formula & space group & theory & result & experiment \\
\hline
CaRu(PO4)2 & C2/m & r²SCAN & band-gap shift per unit pressure -7.5 meV/GPa; calculated band gap volume deformation potential 0.55 eV; calculated derivative of the smallest direct gap with respect to ln V -0.30 eV; logarithmic derivative of the magnetic moment with respect to volume 0.03; incompressibility K 73.6 GPa & - \\
orthorhombic Mg$_{2}$MnGaN$_{4}$ & Pmn2$_{1}$, #31 & r²SCAN & band-gap shift per unit pressure 11.5 meV/GPa; calculated band gap volume deformation potential -1.80 eV; calculated derivative of the smallest direct gap with respect to ln V -0.97 eV; logarithmic derivative of the magnetic moment with respect to volume 0.37; incompressibility K 156 GPa & - \\
KLaSiS4 & P21 & r2SCAN+rVV10 & band-gap shift per unit pressure -133 meV/GPa; calculated band gap volume deformation potential 3.23 eV; calculated derivative of the smallest direct gap with respect to ln V 3.31 eV; incompressibility K 24.3 GPa & - \\
KCeGeSe4 & P21 & r2SCAN+rVV10 & band-gap shift per unit pressure -14.7 meV/GPa; calculated band gap volume deformation potential 0.34 eV; calculated derivative of the smallest direct gap with respect to ln V 0.28 eV; logarithmic derivative of the magnetic moment with respect to volume 0.07; incompressibility K 23.3 GPa & - \\
K2FeP2O7 & P-421m & r2SCAN+U & band-gap shift per unit pressure -11.3 meV/GPa; calculated band gap volume deformation potential 0.54 eV; calculated derivative of the smallest direct gap with respect to ln V 0.54 eV; logarithmic derivative of the magnetic moment with respect to volume 0.02; incompressibility K 48.1 GPa & - \\
monoclinic Sr$_{2}$ZnSbAs & P2$_{1}$/m, #11 & r2SCAN+rVV10 & band-gap shift per unit pressure -54.8 meV/GPa; calculated band gap volume deformation potential 1.88 eV; calculated derivative of the smallest direct gap with respect to ln V 2.49 eV; incompressibility K 34.3 GPa & - \\
triclinic C$_{12}$H$_{12}$N$_{6}$O$_{4}$ & P$\bar{1}$, #2 & r2SCAN+rVV10 & band-gap shift per unit pressure -56.3 meV/GPa; calculated band gap volume deformation potential 0.72 eV; calculated derivative of the smallest direct gap with respect to ln V 0.99 eV; incompressibility K 12.9 GPa & - \\
tetragonal ordered SnTe$_{0.2}$Se$_{0.8}$ & I4, #79 & r2SCAN+rVV10 & band-gap shift per unit pressure -124 meV/GPa; calculated band gap volume deformation potential 4.81 eV; calculated derivative of the smallest direct gap with respect to ln V 4.65 eV; incompressibility K 38.8 GPa & - \\
tetragonal Li$_{3}$AuO$_{3}$ & P4$_{2}$/mnm, #136 & r²SCAN & band-gap shift per unit pressure 8.1 meV/GPa; calculated band gap volume deformation potential -0.67 eV; calculated derivative of the smallest direct gap with respect to ln V -0.96 eV; incompressibility K 82.4 GPa & - \\
triclinic ZnV$_{2}$O$_{6}$ & P$\bar{1}$, #2 & r²SCAN & band-gap shift per unit pressure 5.6 meV/GPa; calculated band gap volume deformation potential -0.51 eV; calculated derivative of the smallest direct gap with respect to ln V 1.71 eV; incompressibility K 90.0 GPa & ZnV2O6 (monoclinic ambient phase, C2/m): bulk modulus = 129 GPa (300 K, high-pressure synchrotron powder XRD) \\
Cs2Mo7O22 & C2/c & r²SCAN & band-gap shift per unit pressure 0.2 meV/GPa; calculated band gap volume deformation potential 0.00 eV; calculated derivative of the smallest direct gap with respect to ln V 0.00 eV; incompressibility K 17.8 GPa & - \\
(O2)SnF5 & C2 & r2SCAN+rVV10 & band-gap shift per unit pressure -24.2 meV/GPa; calculated band gap volume deformation potential 0.55 eV; calculated derivative of the smallest direct gap with respect to ln V 0.52 eV; logarithmic derivative of the magnetic moment with respect to volume 0.21; incompressibility K 22.7 GPa & - \\